Calculated properties

formula  space group  case  method  result  experiment
KInMo$_2$O$_8$  P$\bar{3}$m1  -  DFT-HSE06  crystal density 3.600 g cm⁻³; average nearest-neighbour interatomic distance 1.876 Å; unit-cell edge length a 5.845 Å; unit cell dimension c 7.386 Å; mean bond length between the K site and its 20 nearest neighbours 3.414 Å  -
Pd$_4$CdO$_8$  R$\bar{3}$m  -  DFT-r2SCAN  crystal density 6.152 g cm⁻³; average nearest-neighbour interatomic distance 2.060 Å; unit-cell edge length a 6.168 Å; unit cell dimension c 16.37 Å; mean bond length between the Cd site and its 6 nearest neighbours 2.356 Å  -
Bi$_2$FeScO$_6$  P4/mmm  -  DFT-r2SCAN  crystal density 8.471 g cm⁻³; average nearest-neighbour interatomic distance 2.073 Å; unit-cell edge length a 5.478 Å; unit cell dimension c 4.016 Å; mean bond length between the Sc site and its 6 nearest neighbours 2.022 Å  -
Ta$_2$W$_2$Ir  I4/mmm  -  DFT-r2SCAN  crystal density 18.68 g cm⁻³; average nearest-neighbour interatomic distance 2.757 Å; unit-cell edge length a 3.229 Å; unit cell dimension c 15.72 Å; mean bond length between the Ir site and its 8 nearest neighbours 2.762 Å  -
YSc$_2$Al$_2$N$_5$  R3m  -  DFT-r2SCAN  crystal density 4.663 g cm⁻³; average nearest-neighbour interatomic distance 2.179 Å; unit-cell edge length a 3.132 Å; unit cell dimension c 38.09 Å; mean bond length between the Al site and its 6 nearest neighbours 2.127 Å  -
Sn3Ta2SSe9  P3m1  -  r2SCAN+rVV10  crystal density 6.641 g cm⁻³; average nearest-neighbour interatomic distance 2.647 Å; unit-cell edge length a 3.686 Å; unit cell dimension c 31.04 Å; mean bond length between the Ta site and its 6 nearest neighbours 2.633 Å  -
Ca$_3$CoNb$_2$O$_9$  P$\bar{3}$m1  -  DFT-r2SCAN  crystal density 4.587 g cm⁻³; average nearest-neighbour interatomic distance 2.110 Å; unit-cell edge length a 5.577 Å; unit cell dimension c 6.840 Å; mean bond length between the Co site and its 6 nearest neighbours 1.986 Å  -
TiMoSe$_4$  Cmm2  -  r2SCAN+rVV10  crystal density 5.907 g cm⁻³; average nearest-neighbour interatomic distance 2.535 Å; unit-cell edge length a 3.379 Å; unit cell dimension b 12.95 Å; unit cell dimension c 5.904 Å; mean bond length between the Ti site and its 6 nearest neighbours 2.561 Å  -
Ga2BP2As  I-4m2  -  DFT-r2SCAN  crystal density 4.444 g cm⁻³; average nearest-neighbour interatomic distance 2.228 Å; unit-cell edge length a 3.654 Å; unit cell dimension c 16.07 Å; mean bond length between the Ga site and its 4 nearest neighbours 2.349 Å  -
CaMg2CdTe3Se  Fmm2  -  DFT-HSE06  crystal density 5.081 g cm⁻³; average nearest-neighbour interatomic distance 2.889 Å  -
L12 TiPd$_3$  Pm$\bar{3}$m  -  DFT-PBEsol  crystal density 10.55 g cm⁻³; average nearest-neighbour interatomic distance 2.734 Å; unit-cell edge length a 3.866 Å; mean bond length between the Ti site and its 12 nearest neighbours 2.734 Å  a = 3.82 Å (diffraction)
ZrW$_2$MoSi$_4$  C2/m  -  DFT-r2SCAN  crystal density 8.824 g cm⁻³; average nearest-neighbour interatomic distance 2.478 Å; unit-cell edge length a 9.151 Å; unit cell dimension b 4.210 Å; unit cell dimension c 6.569 Å; β (conventional cell) 97.11 deg  -
niobium  -  -2% uniaxial strain along [001]  DFT-r2SCAN  crystal density 8.596 g cm⁻³; average nearest-neighbour interatomic distance 2.857 Å; minimum first-shell distance around Nb 2.857 Å; maximum first-shell bond length around niobium 2.857 Å; average transverse strain 0.746 %  unstrained Nb (cubic, Im-3m): density = 8.57 g/cm³ (298 K)
La$_2$YSnSb  Pmc2$_1$  -  DFT-r2SCAN  crystal density 6.284 g cm⁻³; average nearest-neighbour interatomic distance 3.206 Å; unit-cell edge length a 4.521 Å; unit cell dimension b 8.425 Å; unit cell dimension c 8.425 Å; mean bond length between the Sn site and its 9 nearest neighbours 3.350 Å  -
pyrochlore TlTaO$_3$  -  -  DFT-r2SCAN  crystal density 9.464 g cm⁻³; average nearest-neighbour interatomic distance 2.149 Å; unit-cell edge length a 10.68 Å; mean bond length between the Tl site and its 6 nearest neighbours 2.767 Å  a = 10.66 Å (X-ray diffraction)
copper cadmium tin selenide  Ama2  -  DFT-r2SCAN  crystal density 5.665 g cm⁻³; average nearest-neighbour interatomic distance 2.451 Å; unit-cell edge length a 8.227 Å; unit cell dimension b 8.271 Å; unit cell dimension c 11.62 Å  Cu2CdSnSe4 (tetragonal, I-42m): density = 5.78 g/cm³ (calculated from X-ray cell)
As$_2$TeSeBr$_2$  Pm  -  HSE06+D3  crystal density 5.005 g cm⁻³; average nearest-neighbour interatomic distance 2.653 Å; unit-cell edge length a 6.595 Å; unit cell dimension b 3.853 Å; unit cell dimension c 6.741 Å; β (conventional cell) 91.21 deg  -
rhombohedral mercury  -  -  DFT-PBEsol  crystal density 13.28 g cm⁻³; average nearest-neighbour interatomic distance 2.948 Å; unit-cell edge length a 4.397 Å; unit cell dimension c 4.495 Å; mean bond length between the Hg site and its 6 nearest neighbours 2.948 Å  density = 14.382 g/cm³ (rhombohedral), a = 3.463, c = 6.706 Å (solid mercury, hexagonal axes, below melting point)
monoclinic CdCu2GeS3Se  Cm, no. 8  Cm order with 50% unlike pairs  DFT-HSE06  crystal density 4.826 g cm⁻³; average nearest-neighbour interatomic distance 2.314 Å; unit-cell edge length a 11.01 Å; unit cell dimension b 7.757 Å; unit cell dimension c 7.853 Å; β (conventional cell) 90.37 deg  -
NbSi$_5$C$_6$  P$\bar{4}$m2  -  DFT-r2SCAN  crystal density 3.847 g cm⁻³; average nearest-neighbour interatomic distance 1.910 Å; unit-cell edge length a 3.116 Å; unit cell dimension c 13.57 Å; mean bond length between the Nb site and its 4 nearest neighbours 2.079 Å  -
Ti$_4$Ge$_3$O  Cmmm  -  DFT-r2SCAN  crystal density 5.690 g cm⁻³; average nearest-neighbour interatomic distance 2.303 Å; unit-cell edge length a 7.386 Å; unit cell dimension b 10.38 Å; unit cell dimension c 3.237 Å; mean bond length between the Ge site and its 6 nearest neighbours 2.634 Å  -
Mg$_2$SiGeP$_2$As$_2$  P1  P1 order with 50% unlike pairs  DFT-HSE06  crystal density 3.315 g cm⁻³; average nearest-neighbour interatomic distance 2.363 Å; unit-cell edge length a 6.727 Å; unit cell dimension b 6.732 Å; unit cell dimension c 8.248 Å  -
Co$_5$Ni$_3$Mn$_2$  Amm2  -  DFT-PBEsol  crystal density 9.423 g cm⁻³; average nearest-neighbour interatomic distance 2.416 Å; unit-cell edge length a 3.943 Å; unit cell dimension b 2.431 Å; unit cell dimension c 21.34 Å; mean bond length between the Mn site and its 12 nearest neighbours 2.433 Å  -
Ag4CuIn  F-43m  -  DFT-PBEsol  crystal density 9.295 g cm⁻³; average nearest-neighbour interatomic distance 2.831 Å; unit-cell edge length a 7.582 Å; mean bond length between the Ag site and its 6 nearest neighbours 2.680 Å  -
AgPS2  P4mm  -  DFT-r2SCAN  crystal density 4.496 g cm⁻³; average nearest-neighbour interatomic distance 2.266 Å; unit-cell edge length a 3.573 Å; unit cell dimension c 5.871 Å; d$_{avg}$ (P site to first-shell neighbours) 2.041 Å  -
TaNbTi$_4$Mo$_2$  P$\bar{4}$m2  -  DFT-r2SCAN  crystal density 8.160 g cm⁻³; average nearest-neighbour interatomic distance 2.785 Å; unit-cell edge length a 4.555 Å; unit cell dimension c 6.446 Å; mean bond length between the Ti site and its 8 nearest neighbours 2.790 Å  -
CsCuGeF6  P312  -  DFT-PBEsol  crystal density 3.875 g cm⁻³; average nearest-neighbour interatomic distance 1.995 Å; unit-cell edge length a 5.523 Å; unit cell dimension c 6.213 Å; mean bond length between the Cu site and its 6 nearest neighbours 2.231 Å  -
Sc$_2$TeN  P4/mmm  -  DFT-r2SCAN  crystal density 5.033 g cm⁻³; average nearest-neighbour interatomic distance 2.671 Å; unit-cell edge length a 3.782 Å; unit cell dimension c 5.341 Å; mean bond length between the N site and its 6 nearest neighbours 2.673 Å  -
ScCo  Cmcm  -  DFT-r2SCAN  crystal density 5.259 g cm⁻³; average nearest-neighbour interatomic distance 2.468 Å; unit-cell edge length a 3.762 Å; unit cell dimension b 9.547 Å; unit cell dimension c 3.653 Å; mean bond length between the Sc site and its 7 nearest neighbours 2.748 Å  -
ZrPt2Si3  I4/mmm  -  DFT-r2SCAN  crystal density 9.539 g cm⁻³; average nearest-neighbour interatomic distance 2.461 Å; unit-cell edge length a 4.019 Å; unit cell dimension c 24.39 Å; d$_{avg}$ (Pt site to first-shell neighbours) 2.390 Å  -
Sr$_2$Mg$_2$SiGe  Pmc2$_1$  -  DFT-r2SCAN  crystal density 3.519 g cm⁻³; average nearest-neighbour interatomic distance 2.945 Å; unit-cell edge length a 4.609 Å; unit cell dimension c 7.827 Å; mean bond length between the Sr site and its 16 nearest neighbours 3.599 Å  -
TiCu$_2$Zn  P4/mmm  -  DFT-PBEsol  crystal density 7.654 g cm⁻³; average nearest-neighbour interatomic distance 2.568 Å; unit-cell edge length a 2.740 Å; unit cell dimension c 6.943 Å; mean bond length between the Ti site and its 12 nearest neighbours 2.694 Å  -